DFT results

Ga2CuPd in #123 by r²SCAN+SOC → theoretical band gap 0.00 eV
GaIn6N7 in #146 by HSE06 → theoretical band gap 0.78 eV
Al4In2As3P3 in #156, (0001) in-plane biaxial strain of -0.75% by HSE06 → theoretical band gap 1.40 eV
D022 vanadium trialuminide in #139, sheared by +3.6% between the [100] and [001] axes by HSEsol → theoretical band gap 0.00 eV
MnYCsCl6 in #149 by DD-r²SCANH → theoretical band gap 7.76 eV
Pt4RhV3 in #38, at p = 8 GPa by PBEsol → theoretical band gap 0.00 eV
Sc2Zn2O5 in P-3m1 by GW (G0W0 from PBE) → theoretical band gap 3.81 eV
zirconium ditelluride in #186, +3.6% axial strain in the [11-20] direction by OFR2 → theoretical band gap 0.00 eV
Sn2CdMgO4 in #65, lattice parameters set to MgCdZn2O4 values by HSE06 → theoretical band gap 0.00 eV
Mg2SiGeO6 in P1, -1.5% uniaxial strain along [001] by HSE06@PBE → theoretical band gap 2.46 eV
SrZnO2 in Cmcm by HSE06 → theoretical band gap 3.77 eV [measured: SrZnO2 (Pnma): band gap = 3.95 eV (nanostructure, optical absorption edge)]
ZnHg2Cd2Te5 in #119 by B3PW91 → theoretical band gap 1.10 eV
silver chromium thiophosphate in #13, -2.4% axial strain in the [001] direction by HSE06 (remark: not the ground state; doubtful: the step to a band edge, which was taken from another method's bands, may not hold here) → theoretical band gap 2.18 eV [measured: unstrained AgCrP2S6 (P2/c): optical gap = 1.32 eV (300 K, absorption onset from transmission and reflection)]
SnHgPb2TeSe3 in #6, at p = 6 GPa by HSE06 → theoretical band gap 0.00 eV
WHfN2 in #174, (10-10) in-plane biaxial strain of -0.8% by LAK → theoretical band gap 0.00 eV
FeCeC2 in #9 by HSE06 → theoretical band gap 0.52 eV
Ni3Co3Mo2 in #187 by r²SCAN-L → theoretical band gap 0.00 eV
InPd6 in #148 by HSEsol → theoretical band gap 0.00 eV
NiGeO3 in #148, lattice parameters set to NiTiO3 values by HSE06 (remark: doubtful: two programs disagree under PBEsol) → theoretical band gap 4.39 eV
Al4Ga4AsPSb6 in #8, at p = 3 GPa by r2SCAN → theoretical band gap 0.00 eV
magnesium hexafluorozirconate in #123, (001) in-plane biaxial strain of +0.8% by PBE0 → theoretical band gap 2.59 eV
Pt2FeCr in #51 by PBEsol (remark: doubtful) → theoretical band gap 0.00 eV
Ni7Mn in #123 by PBEsol+DMFT → theoretical band gap 0.00 eV
Na2Nb2Se3S in P3m1 by DD-r²SCANH → theoretical band gap 1.05 eV